Task: estimate the r2SCAN result for H2SiO (P21/m).
Answer: formation energy -1.06 eV/atom

Q: What does PBE give for Mn₅O₄(OH)₄Br₂ (Cm, #8)?
A: The formation energy is -1.28 eV/atom.

Experimentally, KMoF6 (P-4c2) has a formation enthalpy of -2075 kJ/mol (298 K, alkaline hypochlorite hydrolysis calorimetry).
Task: estimate the r²SCAN+U result for KMoF₆ (P4₂/mcm, #132).
Answer: formation energy -2.85 eV/atom

Task: estimate the PBE result for Cs₂KYCl₆ (Fm3̄m, #225).
Answer: formation energy -2.21 eV/atom

Q: What does r²SCAN0 give for ScInF₆ (R3̄, #148)?
A: The formation energy is -3.65 eV/atom.

Task: estimate the r²SCAN+rVV10 result for Pb₂ZrTiO₆ (R3, #146).
Answer: formation energy -2.67 eV/atom

Q: What does r2SCAN give for SrNiPt4Sb3 (Cmcm)?
A: The formation energy is -0.54 eV/atom.

In experiments on CuFeS2 (I-42d), the formation enthalpy is -194 kJ/mol, or -0.502 eV per atom (at 298.15 K, from equilibrium measurements).
Task: estimate the r2SCAN result for CuFeS2 (P1).
Answer: formation energy -0.51 eV/atom

Q: What does r²SCAN+rVV10 give for BaMn₂Bi₂ (Pnma, #62)?
A: The formation energy is -0.49 eV/atom.

Task: estimate the r²SCAN+rVV10 result for Li₂ThF₆ (P321, #150).
Answer: formation energy -3.88 eV/atom

Task: estimate the r²SCAN+rVV10 result for Na2GeS3 (Cc).
Answer: formation energy -0.97 eV/atom

Task: estimate the r²SCAN+rVV10 result for Si₂H₆Te (P1̄, #2).
Answer: formation energy -0.01 eV/atom

Q: What does PBE give for Sc₇Sn (P6̄m2, #187)?
A: The formation energy is -0.18 eV/atom.

Q: What does r2SCAN give for V₃S₄ (C2/m, #12)?
A: The formation energy is -1.30 eV/atom.

Q: What does r2SCAN give for MgCo₆Ge₆ (P6/mmm, #191)?
A: The formation energy is -0.08 eV/atom.

When PtF4 (Fdd2) is measured, the formation enthalpy is -681.2 kJ/mol (at 298 K, by solution calorimetry).
Task: estimate the r2SCAN result for PtF₄ (I4₁/a, #88) (spin polarisation off).
Answer: formation energy -1.34 eV/atom

Task: estimate the r²SCAN+U result for KFe₃O₅ (C2/m, #12).
Answer: formation energy -1.73 eV/atom

Task: estimate the r²SCAN+U result for Co₃Mn₇O₁₆ (Pm, #6).
Answer: formation energy -1.78 eV/atom

Task: estimate the r²SCAN+U result for MgMnF6 (R-3).
Answer: formation energy -3.05 eV/atom

Measurements on Ta2H (phase not stated) find a formation enthalpy of -32.6 kJ/mol (single crystal, 298 K).
Task: estimate the r2SCAN result for Ta₂H (R3, #146).
Answer: formation energy -0.07 eV/atom

Q: What does r2SCAN give for NaHf₂N₃ (I4/mmm, #139)?
A: The formation energy is -1.58 eV/atom.

Q: What does HSE06 give for CsLaTiO₄ (P4/nmm, #129)?
A: The formation energy is -3.04 eV/atom.

Task: estimate the r2SCAN result for SiB₃ (Cmmm, #65).
Answer: formation energy 0.02 eV/atom

Q: What does r²SCAN+rVV10 give for Li₂LaVN₃ (C2/m, #12)?
A: The formation energy is -1.11 eV/atom.